DFT results

## SrZnPd4 (Cmmm)
vdW-DF2 results
density of states within about 0.4 eV of the Fermi level: 0.544 states/eV per atom
highest zone-centre vibration of the computed cell: 193.9 cm⁻¹

## YIrCoO6 (P312, #149)
GGA-PBEsol results
remark: not the ground state
volume: 12 Å³ per atom

## RbBa2TaO5 (Immm), +1.6% biaxial strain in the (010) plane
r²SCAN results
energy relative to the unstrained cell: 5.697 meV/atom
mean in-plane stress, positive in tension: 3.141 GPa

## Mo2WAl9 (Fmmm)
GGA-PBEsol results
lowest optical phonon at the zone centre (negative if imaginary): -46.91 cm⁻¹

## Ti2ZrC3 (Immm, #71), lattice fixed to that of Ti2VC3
HSE results
calculated band gap: 0.0 eV

## As4Se3 (tetraarsenic triselenide) (R-3m, #166), under 4.5 GPa
MACE-MPA-0+D3(BJ) (machine-learned potential) results
volume: 21 Å³ per atom

## Sc2SiGeO7 (Cm)
r²SCAN results
mean electronic relative permittivity: 3.448
long-wavelength refractive index (mean over directions): 1.857

## Ga2TaAsO8 (Cmmm, #65)
r²SCAN results
remark: without LO-TO splitting
highest zone-center phonon frequency: 877 cm⁻¹

## YAlSi (I41md, #109)
r²SCAN results
lattice constant a: 4.108 Å
lattice constant c: 14.43 Å
density: 3.926 g/cm³
mean distance to the nearest neighbour: 2.631 Å

## MgYScAl (F-43m, #216)
r²SCAN results
calculated band gap: 0.0 eV

## CsRbCaClI3 (Imm2, #44)
MS2 results
remark: doubtful: it includes the strain energy of another functional's geometry
formation energy: -1.9 eV per atom

## Y3InN (Pm-3m, #221), +0.75% (001) biaxial strain
BEEF-vdW results
lowest optical phonon at the zone centre (negative if imaginary): 110.3 cm⁻¹

## KBr3 (potassium tribromide) (P-1, #2)
HSE results
lowest optical phonon at the zone centre (negative if imaginary): 17.13 cm⁻¹

## KTlSe3 (Cmc21, #36)
GGA-PBEsol results
remark: doubtful: the gap is so narrow that the bands may be inverted
mean electron effective mass: 0.19 electron masses

## Sr2CdO3 (I4/mmm)
DFT-LDA results
bulk modulus: 116 GPa

## Li3CrMo2O6 (C2/m)
LAK results
remark: not the ground state; doubtful
net magnetic moment: 0.1 μB per atom

## chalcopyrite silver selenogallate, +1.6% [110] uniaxial strain
GW (G₀W₀@HSE06) results
calculated smallest direct gap: 1.689 eV
lab value: unstrained AgGaSe2 (I-42d): band gap 1.8 eV (powder, optical band gap)

## Cs2BaZn2Se3S (Cm, #8)
GGA-PBEsol results
lowest optical phonon at the zone centre (negative if imaginary): 38.67 cm⁻¹
mean electronic relative permittivity: 4.969
long-wavelength refractive index (mean over directions): 2.229

## NbTiFe (Imma, #74)
r²SCAN results
remark: doubtful
volume: 15 Å³ per atom

## ScAl (P21/m, #11)
SG4 results
density of states within about 0.4 eV of the Fermi level: 0.971 states/eV per atom

## Cu5Sn (F-43m, #216)
r²SCAN results
density of states within about 0.2 eV of the Fermi level: 0.399 states/eV per atom
Drude plasma energy (mean over directions): 6.965 eV
resistivity times mean free path, ρλ (mean over directions): 8.691 10⁻¹⁶ Ω m²

## ScSnTe (P4/nmm), -0.5% biaxial strain in the (001) plane
r²SCAN results
density of states within about 0.2 eV of the Fermi level: 0.441 states/eV per atom
energy relative to the unstrained cell: 0.597 meV/atom
mean in-plane stress, positive in tension: -0.832 GPa

## Al3PAs2 (I-4m2), -1% biaxial strain in the (001) plane
M05-2X results
calculated band gap: 4.0 eV

## PtAu2Hg (Cmm2, #35)
HSE results
volume: 18 Å³ per atom

## Ru3CuAl4 (Pmmm, #47)
GGA-PBEsol results
formation energy: -0.6 eV per atom

## In3GaAl2N6 (P3m1, #156)
GGA-PBEsol results
hole mass (harmonic mean over directions): 0.367 m_e
shear modulus (Hill average): 72.67 GPa
Young's modulus (Hill average): 189.3 GPa
elastic constant C11: 257.7 GPa
elastic constant C12: 108.6 GPa

## BeCd3S2Se2 (R3m, #160)
GGA-PBEsol results
remark: without LO-TO splitting
highest zone-center phonon frequency: 587 cm⁻¹

## MgBe3Se4 (P63mc)
PET-OMat-S+D3(BJ) (machine-learned potential) results
shear modulus (Hill average): 32.43 GPa
Young's modulus (Hill average): 84.22 GPa
elastic constant C11: 111.8 GPa
elastic constant C12: 49.12 GPa
elastic constant C13: 41.80 GPa
elastic constant C33: 138.6 GPa

## wolframite indium orthoniobate
PET-OMAD-S (machine-learned potential) results
remark: without LO-TO splitting
highest zone-center phonon frequency: 779 cm⁻¹
lab value: highest zone-centre phonon 817 cm⁻¹ (powder, Raman spectroscopy)

## Pt3Pd (Cmmm, #65), lattice fixed to that of Pt3Cu
DFT-LDA results
calculated band gap: 0.0 eV

## Na3LiH4Se4 (P1)
GGA-PBEsol results
formation energy: -0.6 eV per atom

## Mg3CdTeS3 (R3m)
vdW-DF3-opt2 results
formation energy: -1.2 eV per atom